{"formula": "YTaO4", "sg": "P21", "case": "+2.25% shear strain between [001] and [010]", "xc": "PET-MAD-S 1.6+D3(BJ) (machine-learned potential)", "strain-induced change in total energy [meV atom⁻¹]": 1.375, "shearing stress [GPa]": 1.717}
{"formula": "AlNb2Mo3Co7", "sg": "R3m", "xc": "PBEsol", "remark": "doubtful", "max. atomic spin moment ms [μB]": 0.308}
{"formula": "zinc-blende ZnS", "case": "+2.4% uniaxial strain along [111]", "xc": "PBEsol", "strain-induced change in total energy [meV atom⁻¹]": 3.937, "stress along the uniaxial loading direction (positive for tension) [GPa]": 2.889}
{"formula": "NiAs-type NiTe", "sg": "P63/mmc", "xc": "PBEsol", "average volume per atom [Å³ per atom]": 17.7, "observed": "volume = 18.15 Å³/atom (diffraction)"}
{"formula": "Ge2Y2Te5", "sg": "P-3m1", "case": "-3% biaxial strain in the (0001) plane", "xc": "rev-vdW-DF2", "strain-induced change in total energy [meV atom⁻¹]": 14.16, "average in-plane stress (σxx + σyy)/2 (tensile > 0) [GPa]": -2.559}
{"formula": "HfSi", "sg": "Cmmm", "xc": "PBE", "mean density of states in a window of roughly ±0.2 eV centred on EF [states/eV per atom]": 0.468, "mean Fermi velocity ⟨vF⟩ [10⁵ m/s]": 4.993}
{"formula": "alpha-Ga2O3", "sg": "R-3c", "case": "+3% biaxial strain in the (0001) plane", "xc": "HSE06@PBE", "calculated smallest valence-to-conduction band gap at the same k-point [eV]": 3.810, "observed": "unstrained Ga2O3 (α (corundum), R-3c): smallest direct gap = 5.3 eV"}
{"formula": "CaZn2P2", "sg": "P-3m1", "case": "-3% biaxial strain in the (10-10) plane", "xc": "PBEsol", "strain-induced change in total energy [meV atom⁻¹]": 18.83, "average in-plane stress (σxx + σyy)/2 (tensile > 0) [GPa]": -5.432}
{"formula": "SnS2", "sg": "Fd-3m", "xc": "PET-MAD-S 1.6+D3(BJ) (machine-learned potential)", "average volume per atom [Å³ per atom]": 23.1}
{"formula": "ordered ZnSiS1.5Te1.5", "sg": "C2/m", "case": "+4.5% shear strain between [001] and [010]", "xc": "PET-OMAD-S (machine-learned potential)", "strain-induced change in total energy [meV atom⁻¹]": 2.495, "shearing stress [GPa]": 0.800}
{"formula": "WTi2SnS8", "sg": "C2/m", "xc": "PBEsol", "remark": "doubtful: it includes the strain energy of another functional's geometry", "ΔEf [eV atom⁻¹]": -0.89}
{"formula": "SrN2", "sg": "I4/mmm", "case": "on the lattice of CaN2", "xc": "rev-vdW-DF2", "mean density of states in a window of roughly ±0.2 eV centred on EF [states/eV per atom]": 0.430, "mean Fermi velocity ⟨vF⟩ [10⁵ m/s]": 6.053}
{"formula": "Ge2HfNbO6", "sg": "P4/mmm", "xc": "PBE", "mass density [g/cc]": 6.379, "nearest-neighbor distance averaged over all atoms [Å]": 2.165, "lattice parameter a [Å]": 4.061, "c-axis lattice parameter [Å]": 8.090, "mean Ge-site bond distance (CN = 12) [Å]": 2.870}
{"formula": "Ta2N", "sg": "I41/amd", "xc": "PET-MAD-S 1.6 (machine-learned potential)", "average volume per atom [Å³ per atom]": 13.4}
{"formula": "AuAgSn3", "sg": "C2", "case": "+3% uniaxial strain along [100]", "xc": "PBE", "mean density of states in a window of roughly ±0.2 eV centred on EF [states/eV per atom]": 0.393}
{"formula": "NiAgAl3", "sg": "P3m1", "xc": "PBE", "mean density of states in a window of roughly ±0.4 eV centred on EF [states/eV per atom]": 0.238}
{"formula": "ε-Fe", "case": "+1.5% biaxial strain in the (0001) plane", "xc": "PBE", "lowest zone-center optical phonon frequency (negative if imaginary) [cm⁻¹]": 235.6}
{"formula": "MoReTe4", "sg": "P-6m2", "xc": "rVV10", "lattice parameter a [Å]": 3.672, "c-axis lattice parameter [Å]": 13.88, "mass density [g/cc]": 8.118, "nearest-neighbor distance averaged over all atoms [Å]": 2.758}
{"formula": "KLaSn2O6", "sg": "P4/mmm", "case": "-2% uniaxial strain along [001]", "xc": "CHGNet 0.3.0+D3(BJ) (machine-learned potential)", "strain-induced change in total energy [meV atom⁻¹]": 4.096, "stress along the uniaxial loading direction (positive for tension) [GPa]": -4.946}
{"formula": "K3Cl2I", "sg": "P-6m2", "case": "at 6 GPa", "xc": "WC", "hole conductivity effective mass (directional harmonic mean) [m_e]": 0.719}
{"formula": "pyrochlore Cd2Ta2O7", "xc": "HSE06@PBE", "calculated smallest valence-to-conduction band gap at the same k-point [eV]": 4.107}
{"formula": "Sr2LaTaO6", "sg": "R-3", "xc": "SevenNet-l3i5 (machine-learned potential)", "lowest zone-center optical phonon frequency (negative if imaginary) [cm⁻¹]": 67.60}
{"formula": "CuZn2GaS4", "sg": "I-42m", "case": "+1% uniaxial strain along [001]", "xc": "PBE+D3(BJ)", "calculated electronic band gap [eV]": 1.35}
{"formula": "ordered Sn0.5Ge0.5", "sg": "Pmma", "case": "at 6 GPa", "xc": "LDA", "remark": "doubtful", "mean density of states in a window of roughly ±0.2 eV centred on EF [states/eV per atom]": 0.061}
{"formula": "Hf3Zr3SiC2N3", "sg": "Cm", "case": "+0.8% biaxial strain in the (001) plane", "xc": "MS2", "mean density of states in a window of roughly ±0.4 eV centred on EF [states/eV per atom]": 0.268}
{"formula": "ordered Sc0.5In0.5N", "sg": "P4/mmm", "case": "-0.5% uniaxial strain along [001]", "xc": "GW (G0W0 from PBE)", "calculated smallest valence-to-conduction band gap at the same k-point [eV]": 1.798}
{"formula": "ordered CsNbI1.5Br1.5", "sg": "Amm2", "case": "-0.5% biaxial strain in the (001) plane", "xc": "HSE06@PBE", "calculated smallest valence-to-conduction band gap at the same k-point [eV]": 1.647}
{"formula": "Ta2VCN2", "sg": "Amm2", "xc": "PET-MAD-S 1.6 (machine-learned potential)", "VRH shear modulus G [GPa]": 182.9, "polycrystalline Young's modulus (Hill) [GPa]": 455.5}
{"formula": "TaCo3", "sg": "R-3m", "xc": "WC", "calculated electronic band gap [eV]": 0.00}
{"formula": "AgBiO2", "sg": "C2/m", "xc": "PBEsol", "d_min(Bi–any atom) [Å]": 2.174}
{"formula": "Cd2InPO2", "sg": "I4/mmm", "xc": "PBEsol", "average volume per atom [Å³ per atom]": 17.2}
{"formula": "Mn3AgN", "sg": "P-4m2", "case": "-2% biaxial strain in the (001) plane", "xc": "PBEsol", "average volume per atom [Å³ per atom]": 11.3, "observed": "unstrained Mn3AgN (Pm-3m): volume = 12.99 Å³/atom (diffraction)"}